DFT results

O3-TiNaS2 (R-3m), neutral sodium self-interstitial (Na_i), 28-atom cell; TASK; D(E) averaged from about 0.4 eV below to about 0.4 eV above EF: 0.517 states/eV per atom
strontium niobium oxide (Sr2NbO4) (I4/mmm), (100) slab, 8.0 Å film; TASK; D(E) averaged from about 0.2 eV below to about 0.2 eV above EF: 0.191 states/eV per atom
barium gold germanide (Ba4Au5Ge3) (Cm); r2SCAN+rVV10+SOC; D(E) averaged from about 0.4 eV below to about 0.4 eV above EF: 0.362 states/eV per atom
Y6AsBi5 (C2/m); PBEsol; formation energy: -1.1 eV per atom
vanadium aluminum carbide (V3Al2C) (P4132), substitutional nitrogen on the carbon site (N_C), 1 in 4; LDA (remark: doubtful: it includes the strain energy of another functional's geometry); ΔE_sub: -2.6 eV
W3TaS7Te (P1), neutral vacant sulfur site (VS) (site 4 of 7), 24-atom cell, from the pure elements; rVV10 (remark: doubtful: it relaxed to a cell whose proportions differ from the given one's by over 8%); ΔEf: 3.2 eV
Y3Pt2Si3 (Cmcm), As substituting for Si (9-fold site), 1 in 18; HISS; D(E) averaged from about 0.4 eV below to about 0.4 eV above EF: 0.213 states/eV per atom
AlNb12Si5C6 (P-62m); r²SCAN; atomic volume: 14 Å³/atom
Sc4RuZn intermetallic (P4/mmm), (110) slab, 9.1 Å film; optB88-vdW (remark: doubtful: it includes the strain energy of another functional's geometry); surface energy γ: 1.6 J/m2
Sr2Pd3ZnAl4 intermetallic (P-4m2); r²SCAN; calculated VBM–CBM gap: 0.0 eV
breathing pyrochlore Cr4InCuS8; PBEsol (remark: doubtful: the moment doesn't fit the electron count, so bands are partly filled on this k-mesh); D(E) averaged from about 0.4 eV below to about 0.4 eV above EF: 0.260 states/eV per atom; spin polarization near EF: 80.92 %; maximum site-projected spin moment: 2.742 μB; vs experiment: ordered moment = 2.54 μB (A-site ordered spinel (breathing pyrochlore), for Cr, 2 K, powder neutron diffraction)
Ba3SiO (Imma), neutral vacant silicon site (VSi), 30-atom cell, from the pure elements; SevenNet-0+D3(BJ) (machine-learned potential); ΔEf: 1.2 eV